Within r²SCAN+U, Cs₃Mo₂O₈ (space group C2/c) is found to have a G-modulus of 8 GPa and a Young's modulus (Y) of 20 GPa.
Within GGA-PBEsol, UCo₂B₂ (space group I4/mmm) is found to have a G-modulus of 124 GPa and a Young's modulus (Y) of 319 GPa.
Within r²SCAN+rVV10, ZnS (space group Pa-3) is found to have a G-modulus of 43 GPa and a Young's modulus (Y) of 108 GPa. In the lab, ZnS (F-43m) shows a shear modulus of 30.9 GPa (isotropic average of measured elastic constants) and a Young's modulus of 87.6 GPa.
Within r2SCAN meta-GGA, ScTiN₂ (space group R-3m) is found to have a G-modulus of 193 GPa and a Young's modulus (Y) of 462 GPa.